YAH (YAlO3) by DFT-HSE06 -> calculated band-gap energy 5.36 eV
stephanite (Ag5SbS4) by B3LYP (remark: it relaxed far from the starting structure) -> calculated band-gap energy 2.12 eV [expt.: band gap 1.62 eV (stephanite, powder, diffuse reflectance spectroscopy)]
Na2In2GeSe6 (Cc) by PBE0 -> calculated band-gap energy 3.16 eV [expt.: band gap 2.47 eV (monoclinic)]
Sm2Mn3Sb4S12 (C2/m) by SCAN (remark: 4f levels left out) -> calculated band-gap energy 1.16 eV [expt.: optical gap 1.5 eV]
B1 SrO by DFT-HSE06 -> calculated band-gap energy 4.79 eV [expt.: band gap 5.8 eV]
sillenite-type Bi12TiO20, geometry: r2SCAN by G0W0 from r2SCAN, plus r2SCAN's shift by spin-orbit coupling -> calculated band-gap energy 3.41 eV [expt.: band gap 3.1 eV (optical absorption edge)]
Sn2P2S6 (Pc, monoclinic), geometry: r2SCAN by r2SCAN0 (remark: it relaxed far from the starting structure) -> calculated band-gap energy 3.67 eV
trigonal Te (P3121) by optB88-vdW -> calculated band-gap energy 0.11 eV [expt.: band gap 0.33 eV]
BeAl6O10 (P2_1/c, monoclinic) by B3LYP -> calculated band-gap energy 7.75 eV
Cs2HgSe2 (Pbam, orthorhombic) by BLYP -> calculated band-gap energy 1.64 eV [expt.: band gap 2.9 eV (powder, diffuse reflectance)]
MoSi2-type OsAl2 by RPBE -> calculated band-gap energy 0.30 eV
chalcopyrite CdSiAs2, geometry: r2SCAN by QSGW -> calculated band-gap energy 1.71 eV [expt.: band gap 1.6 eV (chalcopyrite, 298 K)]